DFT results

[PBEsol] aluminum oxide (Al2O3) (R3m, No. 160), +1.2% uniaxial strain parallel to [0001]: calculated band gap = 4.12 eV; vs expt.: unstrained Al2O3 (R-3c): band gap = 8.8 eV
[r²SCAN+rVV10] Ga3PAsSb (Imm2, No. 44): calculated band gap = 0.71 eV
[PBEsol] Cs4PdNiSb4 (C2/m, No. 12): calculated band gap = 0.50 eV
[RPBE] scandium trifluoride (ScF3) (P-3m1, No. 164): calculated band gap = 5.49 eV